| Formula | Space group | Case | Theory | Mean atomic volume [Å^3/atom] | lab value |
|---|---|---|---|---|---|
| hexagonal ordered W0.75Mo0.25S2 | P-6m2 | - | rVV10 | 18.6 | - |
| monoclinic TaNi3GeSi3 | Pm | +0.75% biaxial strain in the (001) plane | DFT-PBE | 13.8 | - |
| rhombohedral Ga2CO | R3m | - | SevenNet-l3i5 (machine-learned potential) | 12.8 | - |
| hcp Sc | - | - | DFT-r2SCAN | 24.9 | volume = 24.97 Å³/atom (diffraction) |
| monoclinic Sn6SSe2Te3 | C2/m | +1% biaxial strain in the (001) plane | DFT (LDA) | 27.8 | - |
| trigonal ordered Si1.5Ge0.5C | P3m1 | - | PET-OMAD-S (machine-learned potential) | 13.0 | - |
| orthorhombic InB2As3 | Cmc21 | at 16 GPa | DFT-PBE | 15.5 | - |
| tetragonal SrPbH4 | P4/nmm | - | rev-vdW-DF2 | 14.8 | - |